{"formula": "La", "sg": "#139", "xc": "hybrid DFT (HSE06)", "calculated band-gap energy [eV]": 0.00, "expt.": "La (Fm-3m): band gap 0 eV (a metal, no gap)"}
{"formula": "Pb2Sc2S3Po2", "sg": "#164", "xc": "hybrid DFT (HSE06)", "calculated band-gap energy [eV]": 0.00}
{"formula": "Co3Pd2", "sg": "#166", "case": "ferromagnetic configuration", "xc": "SOGGA11", "calculated band-gap energy [eV]": 0.00}
{"formula": "Sr3Sc2O7", "sg": "#139", "xc": "SOGGA", "calculated band-gap energy [eV]": 0.00}